First-principles data

- α-NaCoO$_{2}$, +3% uniaxial strain along [1-100]: PET-MAD-S 1.6+D3(BJ) (machine-learned potential) mean atomic volume 9 Å^3/atom
- spinel CdCr$_{2}$S$_{4}$ (Fd$\bar{3}$m), -1% biaxial strain in the (001) plane: PET-OMat-S (machine-learned potential) mean atomic volume 19 Å^3/atom; vs experiment: unstrained CdCr2S4 (Fd-3m): volume = 19.05 Å³/atom (diffraction)
- Rb (Im-3m), +2% uniaxial strain along [001]: r2SCAN+D3(BJ) mean atomic volume 92 Å^3/atom; vs experiment: unstrained Rb (Im-3m): volume = 88.70 Å³/atom (90 K, diffraction)
- Au1 I1 Te1 (P2$_{1}$/c), +1.5% biaxial strain in the (010) plane: SevenNet-l3i5+D3(BJ) (machine-learned potential) (remark: doubtful: it relaxed to a cell whose proportions differ from the given one's by over 8%) mean atomic volume 30 Å^3/atom; vs experiment: unstrained Au1 I1 Te1 (P21/c): volume = 32.36 Å³/atom (diffraction)
- maldonite (Au$_{2}$Bi): PET-OMAD-S (machine-learned potential) mean atomic volume 21 Å^3/atom; vs experiment: volume = 20.87 Å³/atom (diffraction)
- C1 Cu3 Te1 (Pmmm): PET-OMAD-S (machine-learned potential) mean atomic volume 15 Å^3/atom
- ordered GaAs$_{0.5}$Sb$_{0.5}$ (Pmc2$_{1}$), -1% uniaxial strain along [100]: PBE mean atomic volume 27 Å^3/atom
- rutile VO$_{2}$: r²SCAN mean atomic volume 10 Å^3/atom; vs experiment: volume = 9.77 Å³/atom (diffraction)